r2SCAN predicts that AlGa$_2$In$_3$N$_6$ (No. 156) has a cell length a of 3.343 angstrom and a c of 16.46 angstrom. PBE gives LiIrAl2 (Fm-3m) a cell length a of 6.041 angstrom. Measurements on LiIrAl2 (Fm-3m) find a = 6.006 Å (diffraction). PBE+D3(BJ) gives GaIn$_3$Se$_3$Te (No. 156) a cell length a of 4.041 angstrom and a c of 16.75 angstrom. r2SCAN gives a Pb atom occupying a Sc lattice site (PbSc) in zinc-blende NSc (1 in every 16 substituted) a cell length a of 4.905 angstrom, a mean dopant-site bond length (CN = 4) of 2.353 angstrom and a relative change in mean atomic volume of 2.019 %.